* MoNaO6P (Fddd): r2SCAN calculated VBM–CBM gap 3.13 eV
* lanthanum zirconium antimonide (LaZrSb) (I4/mmm): r2SCAN+rVV10 calculated VBM–CBM gap 0.00 eV
* BiLaO8P2 (I-4m2): HSE06 calculated VBM–CBM gap 6.09 eV
* potassium sulfide (K2S) (Fm-3m): HSE06 calculated VBM–CBM gap 3.31 eV
* NaZnZr2F11 (C2/m): r2SCAN calculated VBM–CBM gap 6.42 eV
* calcium indium sulfide (CaIn2S4) (P-3m1): r2SCAN+rVV10 calculated VBM–CBM gap 1.00 eV [experiment: CaIn2S4 (Fd-3m): optical gap = 2.03 eV (powder, direct, hydrothermal microspheres, UV-Vis DRS Tauc plot)]
* magnesium oxide (MgO): DD-r2SCANH calculated VBM–CBM gap 8.70 eV [experiment: band gap = 7.77 eV (rocksalt, 300 K)]
* calcium ferrite-type HfNaO4Sc: DD-r2SCANH with spin-orbit coupling calculated VBM–CBM gap 6.97 eV
* barium beryllium oxide (BaBe2O3) (Fddd): HSE06 calculated VBM–CBM gap 5.74 eV
* barium aluminum tin hydride (BaAlSnH) (P3m1): r2SCAN+rVV10 calculated VBM–CBM gap 0.90 eV
* TaVO5 (P4/n): HSE06 calculated VBM–CBM gap 3.32 eV
* F12O3Sb2Sn2 (R-3c): HSE06+D3 calculated VBM–CBM gap 4.13 eV
* hexagonal antiperovskite Ba3BiN: r2SCAN+rVV10 calculated VBM–CBM gap 1.06 eV
* SrNi2Sb2 (I4/mmm): r2SCAN+rVV10 calculated VBM–CBM gap 0.00 eV
* potassium sodium sulfide (KNaS) (Pnma): HSE06 calculated VBM–CBM gap 3.70 eV
* As2BeSi (Pmc21): HSE06 calculated VBM–CBM gap 1.23 eV
* potassium actinium rhodium arsenide (KAcRh4As4) (C2/m): r2SCAN+rVV10 calculated VBM–CBM gap 0.00 eV
* lead thorium telluride (PbThTe3) (Pnma): HSE06 calculated VBM–CBM gap 1.74 eV
* Sc2CO (R-3m): r2SCAN calculated VBM–CBM gap 0.00 eV
* LiAu(IO3)4 (P-1): r2SCAN calculated VBM–CBM gap 1.99 eV
* magnesium aluminum oxide (Mg3Al2O6) (C2/m): HSE06 calculated VBM–CBM gap 6.93 eV
* Zr2Ir6Pt7Al5 (P4/mmm): r2SCAN calculated VBM–CBM gap 0.00 eV
* potassium lithium oxide (KLiO2) (Cmme): HSE06 calculated VBM–CBM gap 5.40 eV
* samarium silver sulfide (Sm5AgS8) (I-4): HSE06 (remark: 4f levels left out) calculated VBM–CBM gap 2.39 eV
* calcium zirconium niobium nitride (Ca3Zr2Nb2N8) (C2): HSE06 calculated VBM–CBM gap 2.25 eV
* rhombohedral double perovskite Ba2BiO6Sb: DD-r2SCANH with spin-orbit coupling calculated VBM–CBM gap 3.27 eV
* lead magnesium fluoride (PbMgF6) (R-3): r2SCAN calculated VBM–CBM gap 4.05 eV
* Ba2ScSbO6 (Fm-3m): HSE06 calculated VBM–CBM gap 5.35 eV [experiment: band gap = 4.2 eV (powder, diffuse reflectance)]
* Hf2N2Po (C2/c): r2SCAN+rVV10 calculated VBM–CBM gap 1.08 eV
* lanthanum indium sulfide (LaInS2) (R-3m): HSE06 calculated VBM–CBM gap 1.98 eV
* potassium lithium niobium oxide (KLiNb2O6) (P4mm): HSE06+D3 calculated VBM–CBM gap 2.21 eV
* samarium aluminum oxide (SmAlO3) (R-3c): HSE06 (remark: 4f levels left out) calculated VBM–CBM gap 6.24 eV